According to PET-MAD-S 1.6 (machine-learned potential), GaB$_2$N$_3$ (space group Cmcm, orthorhombic) (remark: doubtful: it includes the strain energy of another functional's geometry) has an E$_f$ of -0.80 eV/atom.
At the GFN1-xTB (tight binding) level, ordered Sn$_{0.25}$Si$_{0.75}$ (space group P3m1, trigonal) (+1.6% biaxial strain in (0001), no Poisson relaxation) shows an elastic strain energy of 5.825 meV/atom and a half-trace of the in-plane stress tensor (compression negative) of 2.366 GPa.
At the DFT-LDA level, ZrCe$_2$Se$_6$ (space group P-3m1, trigonal) shows an E$_f$ of -1.41 eV/atom.
At the r²SCAN+rVV10 level, NbBiC$_2$ (space group R3m, rhombohedral) shows an average electron effective mass of 0.41 m_0.
According to MACE-MPA-0 (machine-learned potential), high quartz (SiO$_2$) has a cell volume per atom of 14.0 Å³/atom. Experiment gives it a volume of 13.23 Å³/atom (diffraction).
At the DFT (r2SCAN) level, Al$_3$ScC$_3$ (space group P6$_3$/mmc, hexagonal) shows a lowest zone-center optical phonon frequency (negative if imaginary) of 58.80 cm⁻¹.
At the MACE-MPA-0 (machine-learned potential) level, HfSiGeO$_6$ (space group P2, monoclinic) (remark: without LO-TO splitting) shows a highest Γ-point phonon frequency of 997 cm⁻¹.
According to DFT (PBE), Ni$_2$Pt$_3$Cu$_5$ (space group P2/m, monoclinic) (remark: doubtful) has a N(E) within ~0.2 eV of E$_F$ of 1.008 states/eV per atom.
According to PET-OMAD-S (machine-learned potential), SnHf$_3$O$_8$ (space group P-4m2, tetragonal) has a cell volume per atom of 11.1 Å³/atom.
At the DFT (r2SCAN) level, BVO$_4$ (space group I-4, tetragonal) (at 6 GPa) (remark: doubtful) shows an average electron effective mass of 2.70 m_0.
At the DFT (r2SCAN) level, Nb$_2$CN (space group P4/nmm, tetragonal) (+4.5% axial strain in the [001] direction) shows a N(E) within ~0.2 eV of E$_F$ of 0.455 states/eV per atom.
According to DFT (PBE), NaNCO (space group R3m, rhombohedral) (+1.6% axial strain in the [0001] direction) has a lattice parameter along the a axis of 3.662 angstrom, a unit-cell edge length c of 15.43 angstrom, a calculated density of 1.807 g/cm³, a ⟨d$_{NN}$⟩ of 1.524 angstrom, a shortest bond length from N to its first coordination sphere of 1.195 angstrom and a distance from N to its farthest first-shell neighbor of 1.195 angstrom. In the lab, unstrained NaNCO (F5_1 type, R3m) shows a density of 1.937 g/cm³. In the lab, unstrained NaNCO (R3m) shows a = 3.576, c = 15.1 Å.
According to PBE0, ScLaSi$_2$O$_7$ (space group C2, monoclinic) (at 12 GPa) has a calculated band-gap energy of 7.60 eV.
At the DFT (PBE) level, Ca2Co10Bi3 (space group R3m) shows a lattice parameter along the a axis of 5.114 angstrom and a unit-cell edge length c of 62.79 angstrom.
At the PET-MAD-S 1.6 (machine-learned potential) level, TiMoN$_2$ (space group P-6m2, hexagonal) shows an E$_f$ of -1.15 eV/atom.
At the GW (G0W0 from PBE) level, CaF$_2$ (space group Fm-3m, cubic) (at 2.5 GPa) shows a calculated direct gap E$_g$,dir of 11.23 eV. In experiments on CaF2 (fluorite, Fm-3m) at ambient pressure, the smallest direct gap is 11.7 eV (single crystal, Γ15-Γ1 interband transition, above exciton peak, reflection spectra).
According to PET-OMat-S+D3(BJ) (machine-learned potential), CsRbPb2I6 (space group P4/mmm) has an E$_f$ of -1.23 eV/atom.
At the PET-OMat-S (machine-learned potential) level, Co$_4$GdMg (space group F-43m, cubic) (remark: not the ground state) shows a Hill-averaged shear modulus G$_H$ of 33.02 GPa, a Hill Young's modulus E$_H$ of 89.65 GPa, a C$_{11}$ of 140.2 GPa, a C$_{12}$ of 87.08 GPa, a C$_{44}$ of 38.22 GPa and a VRH Poisson's ratio of 0.357.
According to DFT (PBE), an isolated sheet of ZrHfAs$_2$Br$_2$ has a calculated band-gap energy of 0.00 eV.
At the HSE06@PBE level, ordered Ga$_{0.75}$Al$_{0.25}$P (space group P3m1, trigonal) shows a calculated band-gap energy of 2.14 eV.
At the DFT (PBEsol) level, WTa$_4$C$_5$ (space group I4/m, tetragonal) (+3% axial strain in the [001] direction) shows a N(E) within ~0.2 eV of E$_F$ of 0.363 states/eV per atom.
At the MACE-MPA-0 (machine-learned potential) level, Zr2PbO3 (space group P-6m2) (remark: doubtful: it relaxed to a cell whose proportions differ from the given one's by over 8%) shows an E$_f$ of -2.17 eV/atom.
At the DFT (PBEsol) level, GaNi$_4$CuSe$_8$ (space group F-43m, cubic) shows a cell volume per atom of 18.3 Å³/atom.
According to DFT (PBEsol), Al$_2$YLaO$_6$ (space group R32, rhombohedral) ((0001) in-plane biaxial strain of +2.4%) has a perpendicular strain ε$_⊥$ along the (0001) normal of -1.140 %.